Simulation summary

- CaB6 in Pm-3m: PBEsol wavenumber of the lowest-lying optical phonon at the Brillouin zone centre (negative if imaginary) 118.6 cm-1
- FeHS$_{2}$ in Cmcm, 6 GPa: PBEsol (remark: doubtful) electronic density of states near the Fermi level (within about 0.2 eV) 0.705 states/eV per atom
- Ni$_{3}$O$_{4}$ spinel, +3% isotropic strain within the (001) plane: LDA electronic density of states near the Fermi level (within about 0.4 eV) 0.635 states/eV per atom, energy relative to the unstrained structure 11.59 meV atom⁻¹, ⟨σ$_{∥}$⟩ (tension positive) 6.399 GPa
- Co$_{3}$NiZr$_{2}$ in R-3m: EAM (force field) wavenumber of the lowest-lying optical phonon at the Brillouin zone centre (negative if imaginary) 108.3 cm-1
- VNbSi2 in Pmmm: MACE-MPA-0 (machine-learned potential) compression modulus 181 GPa
- cubic O$_{3}$PbZr in Pm-3m, starting from the Pm-3m structure: HSE06@PBE computed energy gap 3.50 eV
- NbPt$_{2}$Se$_{6}$ in C2/m, at the lattice parameters of NbPt$_{2}$S$_{6}$: vdW-DF-cx electronic density of states near the Fermi level (within about 0.2 eV) 0.453 states/eV per atom
- CaEuO$_{6}$Ti$_{2}$ in P4/mmm: MACE-MPA-0 (machine-learned potential) wavenumber of the lowest-lying optical phonon at the Brillouin zone centre (negative if imaginary) -101.0 cm-1
- AlNi in P2$_{1}$3, at the lattice parameters of PtAl: PBEsol electronic density of states near the Fermi level (within about 0.2 eV) 0.374 states/eV per atom
- LiFeF3 in P213: PBEsol computed energy gap 0.00 eV
- La$_{2}$O$_{7}$Zr$_{2}$ in Fd-3m, [001] axis strained uniaxially by +3%: r2SCAN (remark: doubtful) harmonic average of the effective mass of holes over crystal directions 0.830 mₑ
- Na2FeO4 in Cmcm, -2.4% biaxial strain in the (001) plane: r2SCAN net spin moment 0.29 μB/atom
- ordered Hf$_{0.5}$Zr$_{0.5}$O$_{2}$ in I4$_{1}$/a, [001] axis strained uniaxially by -1.2%: PBEsol unit cell dimension a 5.055 Å, c lattice constant 10.18 Å, calculated density 8.518 g/cc, ⟨d$_{NN}$⟩ 2.065 Å, shortest Zr nearest-neighbour distance 2.082 Å, maximum first-shell bond length around zirconium 2.082 Å
- BiCs$_{3}$I$_{9}$Sb in P3m1, at the lattice parameters of Cs$_{3}$BiSbBr$_{9}$: HSE06@PBE computed energy gap 1.82 eV
- rhombohedral BaO$_{3}$Ti: PBE energy relative to the P4mm phase -2.91 meV atom⁻¹
- ordered Hf$_{0.5}$Ti$_{0.5}$O$_{2}$ in Pmn2$_{1}$, 20 GPa: PBE computed smallest valence-to-conduction band gap at the same k-point 2.572 eV
- ordered Ga$_{0.5}$Al$_{0.5}$Se$_{0.75}$S$_{0.25}$ in P3m1, 6 GPa: PBE+D3(BJ) average volume per atom 20.9 Å^3/atom
- normal spinel Al$_{2}$MgO$_{4}$: MACE-MPA-0 (machine-learned potential) Voigt–Reuss–Hill shear modulus 99.16 GPa, modulus of elasticity (Hill average) 252.6 GPa, C$_{11}$ 264.7 GPa, C$_{12}$ 146.6 GPa, C$_{44}$ 140.4 GPa; vs experimental value: shear modulus 110 GPa (spinel, 298 K), Young's modulus 250 GPa (ceramic), C11 282.9 GPa (spinel, single crystal, MHz ultrasonics), C12 153 GPa (cubic, single crystal), C44 157.58 GPa (spinel, single crystal, 298 K)
- AlC$_{3}$Nb$_{4}$ MAX phase: revTPSS electronic density of states near the Fermi level (within about 0.4 eV) 0.290 states/eV per atom
- Te in Pmc2$_{1}$: r2SCAN+rVV10 electronic density of states near the Fermi level (within about 0.2 eV) 0.492 states/eV per atom, average v$_{F}$ 11.79 10⁵ m/s
- Li4Ti2SiGeO10 in P-4m2, +1.2% biaxial strain in the (001) plane: PET-MAD-S 1.6 (machine-learned potential) average volume per atom 10.5 Å^3/atom
- AgAlNi$_{2}$ in F-43m, 6 GPa: PBE electronic density of states near the Fermi level (within about 0.2 eV) 0.585 states/eV per atom, average v$_{F}$ 5.536 10⁵ m/s
- Li$_{2}$O$_{6}$TeZr in R3, +0.8% isotropic strain within the (0001) plane: r2SCAN+D3(BJ)-ATM+SOC (remark: doubtful) harmonic average of the effective mass of holes over crystal directions 2.347 mₑ
- CaAl2Si2-type As$_{2}$BaCd$_{2}$ in P-3m1: PBE C$_{33}$ 76.06 GPa, C$_{44}$ 23.16 GPa, polycrystalline Poisson's ratio ν (Hill average) 0.252, isotropic aggregate V$_{P}$ 3.638 km/s, transverse wave speed c$_{T}$ in a polycrystalline solid 2.094 km/s, Debye temperature from elastic constants 227.2 K